First-principles data

orthorhombic W2TeO9 [No. 65] was studied in GGA-PBE (remark: doubtful: it includes the strain energy of another functional's geometry), where its ΔHf equals -1.64 eV/atom.
tetragonal NiCoSi2 [No. 123] was studied in LDA (VWN), where its D(E) averaged from about 0.2 eV below to about 0.2 eV above EF equals 0.528 states/eV per atom and its mean carrier speed at the Fermi energy equals 4.213 10⁵ m/s.
Fe2Co3Pt3 [P4mm] was studied in DFT-LDA, where its magnetic moment per atom equals 1.41 μ_B/atom.
Within GGA-PBEsol, MnFe5 [P-3m1] is found to have a D(E) averaged from about 0.2 eV below to about 0.2 eV above EF of 1.067 states/eV per atom, an electron spin polarization in an energy window around EF of 45.31 % and a largest atomic spin magnetic moment of 2.098 μB.
Al3GaAs4 [P-43m] (+1.5% biaxial strain in the (111) plane) was studied in HSE (remark: doubtful: it includes the strain energy of another functional's geometry), where its E_strained − E_unstrained equals 12.95 meV per atom.
Within r²SCAN, monoclinic LuScTa2O8 [No. 8] is found to have a conduction-band effective mass of 1.89 m_0.
Within GGA-PBEsol, hexagonal Zr4AlN3 [No. 194] (external pressure of 2.5 GPa) is found to have a volume change of -1.261 %.
Within rVV10, TaWSe4 [P-6m2] (on the lattice of TaWS4) is found to have a D(E) averaged from about 0.2 eV below to about 0.2 eV above EF of 0.470 states/eV per atom.
Within MACE-MPA-0 (machine-learned potential), orthorhombic Ru3Ag [No. 65] is found to have an atomic volume of 14.6 Å³ per atom.
rhombohedral CrFeCo6Si8 [No. 146] was studied in GGA-PBEsol, where its magnetic moment per atom equals 0.12 μ_B/atom.
cubic SrTiO3 [Pm-3m] was studied in GGA-PBEsol, where its a-axis lattice constant equals 3.892 angstrom, its ρ equals 5.166 g/cm3 and its mean distance to the closest neighbouring atom equals 2.107 angstrom. In the lab, SrTiO3 (Pm-3m) shows a = 3.905 Å and a density of 5.1 g/cm³ (cubic, 298 K).
CuAu-I GaAlAs2 was studied in CHGNet 0.3.0 (machine-learned potential), where its K0 equals 52 GPa.
Within GGA-PBEsol, monoclinic TeSe [No. 5] (C2 chemical order, 100% hetero-pairs) is found to have a ΔHf of -0.02 eV/atom.
monoclinic MgZn2CdO4 [No. 6] was studied in HSE06@PBE, where its computed min. direct gap equals 2.403 eV.
Within PET-OMat-S (machine-learned potential), orthorhombic Ga4AlP4As [No. 44] (biaxial ε∥ = -0.8%, (001) plane) is found to have an E_strained − E_unstrained of 1.094 meV per atom and an average in-plane stress (tensile positive) of -1.023 GPa.
Within GGA-PBE, bcc iron (ε_biax = +2% in the (001) plane, all other strains zero) (remark: doubtful) is found to have an electron spin polarization in an energy window around EF of 39.31 % and an E_strained − E_unstrained of 10.49 meV per atom.
cristobalite-type BPO4 [I-4] (-1.5% uniaxial strain along [110]) was studied in r²SCAN, where its minimum optical phonon frequency ω_min at the Γ point (imaginary modes negative) equals 240.5 cm⁻¹, its one-third of the trace of the high-frequency dielectric tensor equals 2.544 and its polarization-averaged long-wavelength refractive index equals 1.595. As measured, unstrained BPO4 (high-cristobalite type, I-4) has a refractive index of 1.597 (at 589 nm, mean index). As measured, unstrained BPO4 (tetragonal I-4) has an electronic permittivity of 2.7 (single crystal, in the basal plane, 300 K, FTIR reflectivity).
Within r2SCAN+rVV10, hexagonal germanium carbide [No. 187] (remark: doubtful: it includes the strain energy of another functional's geometry) is found to have a ΔHf of 1.63 eV/atom.
Within GGA-PBEsol, a sheet of HfSnS4 is found to have a computed min. direct gap of 0.965 eV.
trigonal VWS3Te [No. 156] was studied in r²SCAN, where its D(E) averaged from about 0.2 eV below to about 0.2 eV above EF equals 0.272 states/eV per atom, its electron spin polarization in an energy window around EF equals -62.48 % and its largest atomic spin magnetic moment equals 0.931 μB.
monoclinic Sc3InN4 [No. 12] (biaxial ε∥ = +2%, (001) plane) was studied in GGA-PBE, where its E_strained − E_unstrained equals 10.14 meV per atom and its average in-plane stress (tensile positive) equals 6.682 GPa.
Within PBEsol0, cubic zirconium dioxide is found to have a computed Eg of 5.66 eV. When ZrO2 (Fm-3m) is measured, the band gap is 5.8 eV (cubic fluorite, indirect).
Within PBE+D3(BJ), monoclinic AgGaSSe [No. 6] (biaxial ε∥ = -2.25%, (010) plane) (remark: doubtful) is found to have a D(E) averaged from about 0.2 eV below to about 0.2 eV above EF of 0.340 states/eV per atom and an E_strained − E_unstrained of 7.821 meV per atom.
trigonal Ga4Se3S [No. 156] (biaxial ε∥ = +1%, (0001) plane) was studied in HSEsol, where its computed min. direct gap equals 1.432 eV.
L12 Pt3Ni [Pm-3m] (-0.5% biaxial strain in the (001) plane) was studied in GGA-PBE, where its magnetic moment per atom equals 0.00 μ_B/atom.
Within rev-vdW-DF2, monoclinic HfPtS4 [No. 10] (biaxial ε∥ = +0.75%, (100) plane) (remark: doubtful) is found to have a hole effective mass mh* harmonically averaged over directions of 0.705 m_0.
gold was studied in SevenNet-l3i5 (machine-learned potential), where its speed of sound (longitudinal, polycrystalline) equals 2.905 km/s, its transverse wave speed cT in a polycrystalline solid equals 0.739 km/s and its ΘD (elastic) equals 95.61 K. Experimentally, it has a longitudinal speed of sound of 3240 m/s (293 K, hard-drawn), a transverse speed of sound of 1.2 km/s (approximate) and a Debye temperature of 165 K (fcc).
Within PET-OMat-S (machine-learned potential), monoclinic Sc2GaAlN4 [No. 12] is found to have a ΔHf of -1.25 eV/atom.
hexagonal HfNi6Ge3Si3 [No. 187] was studied in GGA-PBEsol, where its a-axis lattice constant equals 4.961 angstrom, its c-axis length equals 7.651 angstrom, its ρ equals 8.482 g/cm3 and its mean distance to the closest neighbouring atom equals 2.399 angstrom.
tetragonal Ba2HfZrO6 [No. 123] was studied in r²SCAN (remark: doubtful: it includes the strain energy of another functional's geometry), where its ΔHf equals -3.67 eV/atom.
Within GGA-PBE, monoclinic YScSi2O7 [No. 5] (biaxial ε∥ = +1.5%, (001) plane) is found to have an E_strained − E_unstrained of 3.497 meV per atom and an average in-plane stress (tensile positive) of 3.163 GPa.
Within PBE+U, pyrochlore Ho2V2O7 is found to have an atomic volume of 11.7 Å³ per atom.